First-principles data

AlAsGa₂Sb₂ [P3m1] / MACE-MPA-0 (machine-learned potential) / elastic constant C44 22.71 GPa / Poisson's ratio (Hill average) 0.286 / Vickers hardness (empirical estimate) 4.021 GPa / longitudinal speed of sound in a polycrystal 4.263 km/s / transverse speed of sound in a polycrystal 2.334 km/s / elastic Debye temperature 256.8 K
MnFeNi6 [P4/mmm], +2% uniaxial strain along [001] / LDA / lattice constant a 4.858 Å / lattice constant c 3.524 Å / density 9.244 g/cm³ / mean distance to the nearest neighbour 2.421 Å / shortest distance from Ni to its first shell of neighbours 2.413 Å / longest distance from Ni to its first shell of neighbours 2.469 Å
Ga₃Te₄ [Fd3̄m] / r²SCAN+D4 (remark: doubtful: it includes the strain energy of another functional's geometry) / formation energy -0.21 eV/atom
GaInPSb [P3m1], with the lattice vectors of InGaAsSb / PET-OMat-S (machine-learned potential) (remark: without LO-TO splitting) / highest zone-center phonon 273 cm-1
C₂N₃Nb₄V [P6̄m2], uniaxial [112̄0] strain of -1.5% / PBE+SOC / density of states within about 0.2 eV of the Fermi level 0.482 states/eV per atom
AsGa₂P [Cm] / PBE+D4 (remark: doubtful: it includes the strain energy of another functional's geometry) / formation energy -0.37 eV/atom
Al₃As₂InP₂ [Pmm2], uniaxial [100] strain of +1.6% / r2SCAN / lattice constant a 4.069 Å / lattice constant b 4.017 Å / lattice constant c 11.28 Å / density 3.671 g/cm³ / mean distance to the nearest neighbour 2.433 Å / shortest distance from As to its first shell of neighbours 2.444 Å
scandium orthoaluminate [I4/mcm] / LAK / calculated smallest direct gap 3.305 eV
NiSc [Pm3̄m], +3% (001) biaxial strain, out-of-plane dimension fixed / WC / mean Fermi velocity 5.815 10⁵ m/s
HfS₃SeSn [P3m1], uniaxial [11̄00] strain of -1.2% / PBE (remark: doubtful) / electron effective mass 0.44 m_e
Al₃Co [P4/mmm] / PBEsol / elastic constant C13 65.15 GPa / elastic constant C33 164.1 GPa / elastic constant C44 11.00 GPa / Poisson's ratio (Hill average) 0.357
Ga₂In₂NSb₃ [R3m] / revPBE / volume 29.0 Å³/atom
Fe₂GaPbPr [I4mm] / SevenNet-l3i5 (machine-learned potential) (remark: not the ground state) / lowest optical phonon at the zone centre (negative if imaginary) 18.66 cm⁻¹
Al4P3As [Pm], +1.5% biaxial strain in the (100) plane / GLLB-SC / calculated smallest direct gap 2.469 eV
GePd₃Pt₃Si₂ [P6̄], with the lattice vectors of Pd₃Ni₃GeSi₂ / PBEsol / mean distance to the nearest neighbour 2.354 Å / mean distance from the Pt site to its 4 nearest neighbours 2.333 Å
Zn8S5Se3 [P3m1], -1% uniaxial strain along [1-100] / Stillinger-Weber (force field) / energy relative to the unstrained cell 0.540 meV/atom / uniaxial stress, positive in tension -0.819 GPa
BaPbSr2Hf4O12 [I4/mmm], at 5 GPa / PBE0@PBE / calculated band gap 5.74 eV
NbSi [Cmmm] / PBEsol / density of states within about 0.2 eV of the Fermi level 0.518 states/eV per atom / mean Fermi velocity 7.208 10⁵ m/s
BaCaZr2O6 [Imm2] / MACE-MPA-0 (machine-learned potential) / volume 14.5 Å³/atom
4H diamond (carbon) [P6₃/mmc] / SCC-DFTB (tight binding) / volume 5.6 Å³/atom [measured: C (Fd-3m): volume 5.67 Å³/atom (323 K, diffraction)]
Mg4GeSiO8 [P3m1] / PBEsol / hole mass (harmonic mean over directions) 3.558 m_e
Ta2O5 [Pmmn], -1.5% biaxial strain in the (010) plane, other dimensions held / MACE-MPA-0+D3(BJ) (machine-learned potential) (remark: doubtful) / energy relative to the unstrained cell 11.08 meV/atom / mean in-plane stress, positive in tension -8.762 GPa
SiGe [Pmna], -3% biaxial strain in the (001) plane / PET-MAD-S 1.6 (machine-learned potential) / lowest optical phonon at the zone centre (negative if imaginary) 81.67 cm⁻¹
InSbSeTe₂ [R3m] / SevenNet-l3i5 (machine-learned potential) (remark: doubtful: it includes the strain energy of another functional's geometry) / formation energy -0.25 eV/atom
Cr2IrB2 [Pnnm] / PBE / lattice constant a 7.197 Å / lattice constant b 9.320 Å / lattice constant c 2.902 Å
α-tin(II) oxide [P4/nmm], (001) biaxial strain, ε = -1.2% / optB88-vdW (remark: doubtful: the pseudopotential, basis or grid may have caused an error; without LO-TO splitting) / highest zone-center phonon 448 cm-1
CdO₂Zn [Cm], relaxed from Cm polymorph 2 / r2SCAN / volume 14.0 Å³/atom
PtSi [Pm-3m] / r2SCAN / density of states within about 0.2 eV of the Fermi level 0.295 states/eV per atom / mean Fermi velocity 10.70 10⁵ m/s
SnSiC2 [P63mc] / PBE / electron effective mass 0.35 m_e
O₇ScSi₂Y [C2] / GW (G0W0@PBE) / calculated band gap 7.57 eV
GeMoSi₃V [Amm2] / PBEsol / formation energy -0.45 eV/atom
LiNi6Si4 [R-3m] / PBE / magnetic moment 0.00 μB/atom